Simulation summary

crystal & space group & system & method & remark & magnetization M [μB/atom] & experiment \\
\hline
Co$_{3}$RuW$_{2}$ & R$\bar{3}$m, No. 166 & - & TM & - & 0.7 & - \\
MnPt7 & I4/mmm & +0.5% uniaxial strain along [110] & GGA-PBEsol & - & 0.6 & - \\
CoMo & Pm$\bar{3}$m, No. 221 & cell parameters taken from TiCo & TPSS & - & 1.1 & - \\
AlCo$_{7}$ & Fm$\bar{3}$m, No. 225 & - & AM05 & - & 1.3 & - \\
Fe$_{3}$Si$_{2}$ & R$\bar{3}$m, No. 166 & - & AM05+SOC & - & 0.9 & - \\
FeLa$_{2}$LiO$_{6}$ & R$\bar{3}$, No. 148 & uniaxial [0001] strain of -1.5% & LDA+U & not the ground state & 0.3 & - \\
MnPt6In & P4/mmm & +5.4% shear strain between [110] and [001] & r²SCAN-L & - & 0.5 & - \\
HfMnPtRh & F-43m & - & PBEsol+SOC & - & 1.1 & - \\
Fe2AlB2 & Cmmm & spins parallel & GGA-PBEsol & - & 0.5 & Fe2AlB2 (orthorhombic Fe2AlB2 type, Cmmm): saturation moment per atom = 0.5 μB (powder, SQUID magnetometry) \\
Fe2Pd9Bi & I4/mmm & at 2.5 GPa & r²SCAN & not the ground state & 0.8 & - \\
CdMnPdTi & Pmmm, No. 47 & (010) in-plane biaxial strain of -0.75% & GGA-PBEsol & doubtful & 0.3 & - \\
MgO$_{4}$V$_{2}$ & I4$_{1}$/amd, No. 141 & - & N12 & - & 0.0 & - \\
CsRb2MnO4 & I-4 & on the lattice of CsRb2ReO4 & r²SCAN-L & - & 0.2 & - \\
Co$_{2}$MgPb & P4/mmm, No. 123 & cell parameters taken from MgCo$_{2}$Sn & GGA-PBEsol & - & 0.0 & - \\
AlCoRu & P3m1, No. 156 & - & GGA-PBEsol & - & 0.5 & - \\
CdCr$_{2}$GeO$_{6}$ & R3, No. 146 & - & WC & - & 0.6 & - \\
Fe3Ir5 & P2/m & - & DFT-LDA & - & 0.0 & - \\
IrMoO$_{6}$Ru & P$\bar{3}$m1, No. 164 & under 2 GPa pressure & GGA-PBEsol & - & 0.2 & - \\
Sr2FeCuP2 & P-6m2 & - & LAK & not the ground state & 0.5 & - \\
CuMg$_{3}$O$_{4}$ & Cmmm, No. 65 & - & AM05 & - & 0.1 & - \\
TiAu2Zn & P4/mmm & - & WC & - & 0.2 & - \\
DyHgPb & F-43m & - & GGA-PBEsol & - & 1.5 & - \\
CoSiSm & P4/nmm, No. 129 & under 9 GPa pressure & PBEsol+SOC & - & 1.9 & - \\
Ag$_{2}$CuFeO$_{8}$P$_{2}$ & P$\bar{4}$, No. 81 & uniaxial [001] strain of -1.5% & optPBE-vdW & - & 0.3 & - \\